{"formula": "Co2AgS4", "sg": "No. 227", "case": "at 7.5 GPa", "xc": "r2SCAN meta-GGA", "lattice constant a [Å]": 9.513, "density [g/cm³]": 5.462, "mean distance to the nearest neighbour [Å]": 2.241, "shortest distance from S to its first shell of neighbours [Å]": 2.223, "longest distance from S to its first shell of neighbours [Å]": 2.351, "change in volume [%]": -5.655}
{"formula": "ZnGeSe", "sg": "P3m1", "xc": "HSE06 hybrid DFT", "density of states within about 0.2 eV of the Fermi level [states/eV per atom]": 0.292, "mean Fermi velocity [10⁵ m/s]": 8.512}
{"formula": "NiMoF6", "sg": "No. 148", "xc": "HSE06 hybrid DFT", "lattice constant a [Å]": 5.208, "lattice constant c [Å]": 13.90, "density [g/cm³]": 4.097, "mean distance to the nearest neighbour [Å]": 1.958, "shortest distance from Mo to its first shell of neighbours [Å]": 1.951, "longest distance from Mo to its first shell of neighbours [Å]": 1.951}
{"formula": "RhNiCu3Al5", "sg": "No. 99", "case": "-1% biaxial strain in the (100) plane", "xc": "HSEsol", "density of states within about 0.2 eV of the Fermi level [states/eV per atom]": 0.206, "energy relative to the unstrained cell [meV/atom]": 0.185, "mean in-plane stress, positive in tension [GPa]": -1.196}
{"formula": "CO2 (carbon dioxide)", "sg": "No. 60", "case": "at 8 GPa", "xc": "SevenNet-0+D3(BJ) (machine-learned potential)", "volume [Å³/atom]": 9.8, "experimental value": "CO2 (Pa-3) at ambient pressure: volume 14.82 Å³/atom (150 K, diffraction)"}
{"formula": "CuPt-ordered Ga2PAs", "sg": "R3m", "case": "at 0.5 GPa", "xc": "r2SCAN meta-GGA", "volume [Å³/atom]": 21.3}
{"formula": "LaRu2FeO6", "sg": "No. 146", "case": "+2.4% biaxial strain in the (0001) plane", "xc": "GGA-PBEsol", "remark": "doubtful", "energy relative to the unstrained cell [meV/atom]": 8.286, "mean in-plane stress, positive in tension [GPa]": 5.048}
{"formula": "LiAu2Al", "sg": "No. 225", "case": "on the lattice of ZrAu2Al", "xc": "GGA-PBEsol", "density of states within about 0.2 eV of the Fermi level [states/eV per atom]": 0.292, "mean Fermi velocity [10⁵ m/s]": 11.68, "shear modulus (Hill average) [GPa]": 17.69, "Young's modulus (Hill average) [GPa]": 46.52, "elastic constant C11 [GPa]": 53.47, "elastic constant C12 [GPa]": 36.08}
{"formula": "Cd6HgTe7", "sg": "No. 160", "xc": "GGA-PBEsol", "volume [Å³/atom]": 34.3}
{"formula": "TiVSn2S8", "sg": "No. 164", "xc": "r2SCAN+D3(BJ)", "remark": "doubtful: it includes the strain energy of another functional's geometry", "formation energy [eV/atom]": -0.91}
{"formula": "Ni2Au3CuSn6", "sg": "P-31m", "xc": "GGA-PBEsol", "volume [Å³/atom]": 19.5}
{"formula": "Ga4AlAs3Sb2", "sg": "No. 44", "case": "+0.75% biaxial strain in the (100) plane", "xc": "HSE06 hybrid DFT", "lattice constant a [Å]": 4.135, "lattice constant b [Å]": 4.184, "lattice constant c [Å]": 29.43, "density [g/cm³]": 5.049, "mean distance to the nearest neighbour [Å]": 2.533, "shortest distance from Sb to its first shell of neighbours [Å]": 2.617}